Calculated properties

[PET-OMat-S (machine-learned potential)] wurtzite GaN, +0.5% uniaxial strain along [11-20]: average volume per atom = 11.8 Å^3/atom; vs experiment: unstrained GaN (P63mc): volume = 11.52 Å³/atom (diffraction)
[GGA-PBEsol] Mg2CdWTe6 (I4/m): average volume per atom = 29.4 Å^3/atom